How well do first-principles methods describe Eu3Fe5O12 garnet?

### Lattice constant a
| source | value | notes |
|---|---|---|
| r2SCAN0 | 12.45 Å | calculated |
| B3LYP | 12.59 Å | calculated |
| DFT (LDA) | 12.12 Å | calculated |
| revPBE+D3 | 12.49 Å | calculated |
| DFT-PBEsol | 12.32 Å | calculated |
| r2SCAN+U | 12.52 Å | calculated |
| DFT-PBE | 12.54 Å | calculated |
| RPBE | 12.71 Å | calculated |
| DFT-HSE06 | 12.48 Å | calculated |
| DFT-r2SCAN | 12.48 Å | calculated |
| HSE06+D3 | 12.4 Å | calculated |
| revPBE | 12.67 Å | calculated |
| PBE0 | 12.48 Å | calculated |
| BLYP | 12.71 Å | calculated |
| expt. | 12.497 Å | diffraction |

### C12
| source | value | notes |
|---|---|---|
| DFT-PBE | 91.6 GPa | calculated |
| BLYP | 83.4 GPa | calculated |
| DFT-HSE06 | 106 GPa | calculated |
| B3LYP | 98.6 GPa | calculated |
| r2SCAN+U | 101 GPa | calculated |
| DFT-r2SCAN | 102 GPa | calculated |
| r2SCAN+D4 | 104 GPa | calculated |
| revPBE | 82.9 GPa | calculated |
| r2SCAN+rVV10 | 106 GPa | calculated |
| DFT (LDA) | 96.4 GPa | calculated |
| PBE0 | 107 GPa | calculated |
| r2SCANh | 108 GPa | calculated |
| r2SCAN0 | 114 GPa | calculated |
| DFT-PBEsol | 103 GPa | calculated |
| expt. | 107 GPa | ultrasonic velocities |

### Bulk modulus
| source | value | notes |
|---|---|---|
| HSE06+D3 | 168 GPa | calculated |
| PBE0 | 161 GPa | calculated |
| DFT-PBEsol | 139 GPa | calculated |
| revPBE | 120 GPa | calculated |
| DFT (LDA) | 138 GPa | calculated |
| r2SCAN+U | 153 GPa | calculated |
| r2SCAN+D3 | 156 GPa | calculated |
| r2SCAN+rVV10 | 158 GPa | calculated |
| DFT-HSE06 | 159 GPa | calculated |
| r2SCANh | 162 GPa | calculated |
| r2SCAN0 | 171 GPa | calculated |
| DFT-r2SCAN | 152 GPa | calculated |
| B3LYP | 150 GPa | calculated |
| DFT-PBE | 127 GPa | calculated |
| expt. | 155 GPa | garnet, single crystal, 298 K, from single-crystal stiffnesses |